Simulation summary

With r2SCAN meta-GGA, we obtain for LiAg2Ge (Fm-3m) an a-axis lattice constant of 6.363 Å. Experiment gives it a = 6.326 Å (diffraction).
Calculations on an O atom (bonded to 2 Ga and 1 Zn at 1.86 to 1.97 Å) in amorphous In-Ga-Zn oxide (In:Ga:Zn = 2:2:1) (defect-free, quenched sample 6) with r2SCAN meta-GGA (remark: such values missed their lab check; a learned potential made the glass) yield a ¹⁷O QCC (C_Q) of 5.19 MHz and a η (EFG) of 0.29.
With r2SCAN meta-GGA, we obtain for Cl_Sc substitutional defect at the coincidence-site interface of Al3Sc(111) and N-terminated WC-structured TaN(0001) (site of lowest segregation energy, one solute atom per 0.87 nm², near-coincidence match of 1:4 surface cells, in-plane rotation 0°, misfit accommodated by straining TaN -1.6% and -1.6%) (remark: an idealized interface, with no sites tried inside the TaN) a closest Cl-Al separation at the solute atom of 2.34 Å, a closest Cl-N separation at the solute atom of 3.06 Å, a Bader charge on the Cl solute atom of -1.16 e and an atomic volume of the Cl solute (Voronoi) of 17.0 Å^3.
With LAK on r2SCAN geometries, we obtain for an O atom (bonded to 3 Ga at 1.86 to 1.99 Å) in amorphous-phase Ga2O3 (defect-free quenched configuration #4) (remark: such values missed their lab check; a learned potential made the glass) a ¹⁷O QCC (C_Q) of 5.13 MHz.
Calculations on a Zn atom (bonded to 4 O; 3.74 Å from the defect) at an O vacancy (charge 0; the missing O was bonded to 1 In, 2 Ga and 1 Zn; nearest metals Ga at 1.7 Å, Ga at 1.7 Å, Zn at 1.8 Å, In at 2.7 Å and Ga at 3.2 Å) in amorphous In-Ga-Zn oxide (In:Ga:Zn = 1:3:6) with HSE06 on r2SCAN geometries (remark: such values missed their lab check; a learned potential made the glass) yield a C_Q(⁶⁷Zn) of 15.7 MHz.
With r2SCAN+rVV10, we obtain for Si(nPr)(OMe)3 adsorbed on α-cristobalite SiO2(101) with 4.9 single silanols per nm² (0.61 intact molecules per nm²) a shortest O-H···O hydrogen bond length, from surface H to acceptor O of 1.77 Å, a largest change in C–O bond distance upon adsorption of 0.023 Å and a largest change in Si–O bond distance upon adsorption of 0.015 Å.
Calculations on orthorhombic antipolar HfO2 (space group No. 61, Pbca) containing aluminum on 6.25% of its cation sites and charge-balancing oxygen vacancies on 1.56% of its O sites (Hf30Al2O63 SQS supercell, one configuration, matched to the polar phase's (111) plane at +3% biaxial strain, own lowest-energy orientation) with r2SCAN meta-GGA (remark: not checked against measurements) yield a computed energy gap (counting any defect levels) of 4.5 eV.
With RPBE + transition-state theory with r2SCAN vibrations, we obtain for a vacancy on the aluminum sublattice in Cu3Al (Pmmn, #59) (in the setting with a < b) (remark: the same calculation in r2SCAN missed its lab check on diffusion in compounds; its lowest form is Cu vacancy plus Cu on Al's site) a log10(D_defect,a / cm² s⁻¹) at 300 °C of -10.8.